DFT results

[GGA-PBE] cubic TaNbCo4 in F-43m, under uniaxial strain of +1% in the [001] direction: net moment = 0.16 μB/atom
[revPBE] tetragonal Fe2PtNi5 in P4/mmm: net moment = 1.19 μB/atom
[PBE+U] orthorhombic RbNiAlF6 in Imma: net moment = 0.00 μB/atom
[LAK] Co2FeSi in Fm-3m: net moment = 1.50 μB/atom; vs experiment: saturation moment per atom 1.49 μB (at 4.2 or 5 K)
[HSE] NiHfO3 in R3c: net moment = 0.00 μB/atom
[LDA] Hf5Co4Ni in P4/mmm, +3% biaxial strain in the (001) plane, other dimensions held: net moment = 0.00 μB/atom
[LDA] cubic Laves phase GdPt2: net moment = 0.00 μB/atom; vs experiment: net moment 2.33 μB/atom (roughly, by magnetic measurements)
[optB88-vdW] tetragonal Pb2RuNbO6 in P4/mmm, 1.5 GPa: net moment = 0.04 μB/atom